First-principles data

Q: What does evGW0+BSE give for a sheet of SbSeCl in P3m1 (2 layers)?
A: The Eb^exc of the direct-exciton ground state is 0.329 eV and the first bright exciton energy EX is 1.685 eV.

Q: What does HSE06+BSE give for orthorhombic Cu2SnS3 (010) in Imm2 (film 5.7 angstroms in thickness)?
A: The Eb^exc of the direct-exciton ground state is 0.574 eV and the first bright exciton energy EX is 0.875 eV.

Q: What does HSE06+BSE give for a 2D form of gamma-PdCl2 (1L)?
A: The Eb^exc of the direct-exciton ground state is 1.862 eV and the first bright exciton energy EX is 1.828 eV.

Q: What does HSE06+BSE give for a 2D form of trigonal Pt2PdSe6 in P-31m (1L)?
A: The Eb^exc of the direct-exciton ground state is 0.530 eV and the first bright exciton energy EX is 1.353 eV.

Task: estimate the G0W0+BSE result for K3ScH6 in C2/m.
Answer: Eb^exc of the direct-exciton ground state 1.886 eV, first bright exciton energy EX 4.715 eV and 589 nm refractive index with excitonic contributions included 1.731

Q: What does HSE06+BSE give for trigonal Sr3Al3Ge2NbO14 in P321?
A: The Eb^exc of the direct-exciton ground state is 1.619 eV, the first bright exciton energy EX is 3.986 eV, the reflectivity R(λ = 589 nm) is 9.789 % and the refractive index at 589 nm is 1.911.

Q: What does G0W0+BSE give for the (100) surface of Al2S3 in C2/m (7.4 Å film)?
A: The Eb^exc of the direct-exciton ground state is 0.803 eV and the first bright exciton energy EX is 3.315 eV.

Q: What does HSE06+BSE give for monoclinic Ag2PdF4 (010) in P21/c (film 4.4 angstroms in thickness)?
A: The Eb^exc of the direct-exciton ground state is 2.806 eV and the first bright exciton energy EX is 1.578 eV.

Task: estimate the HSE06+BSE result for LaScO3 in R-3 (remark: doubtful).
Answer: Eb^exc of the direct-exciton ground state 0.590 eV, first bright exciton energy EX 5.175 eV and 589 nm refractive index with excitonic contributions included 2.160
Experimentally, LaScO3 (Pnma) has a refractive index of 2.15 (film, ellipsometry at 400 nm).

Q: What does HSE06+BSE give for KNaTlPO4 in I-4?
A: The Eb^exc of the direct-exciton ground state is 0.882 eV, the first bright exciton energy EX is 4.032 eV and the 589 nm refractive index with excitonic contributions included is 1.992.

Task: estimate the HSE06+BSE result for a 2D form of rhombohedral ZrSeHI in R3m (1L).
Answer: Eb^exc of the direct-exciton ground state 0.749 eV and first bright exciton energy EX 1.893 eV

Task: estimate the HSE06+BSE result for cubic Li2PtH6 (111) in Fm-3m (film 7.6 angstroms in thickness).
Answer: Eb^exc of the direct-exciton ground state 1.187 eV and first bright exciton energy EX 4.130 eV

Q: What does HSE06+BSE give for a 2D form of rhombohedral HfTeHI in R3m (2 monolayers)?
A: The Eb^exc of the direct-exciton ground state is 0.350 eV.

Task: estimate the HSE06+BSE result for tetragonal BaMoO4.
Answer: Eb^exc of the direct-exciton ground state 2.053 eV, first bright exciton energy EX 3.975 eV and 589 nm refractive index with excitonic contributions included 1.939

Q: What does HSE06+BSE give for a 2D form of hexagonal MoTe2 in P-6m2 (2 monolayers)?
A: The Eb^exc of the direct-exciton ground state is 0.278 eV and the first bright exciton energy EX is 1.174 eV.

Q: What does G0W0+BSE give for a sheet of InSiS3?
A: The Eb^exc of the direct-exciton ground state is 1.015 eV and the first bright exciton energy EX is 3.213 eV.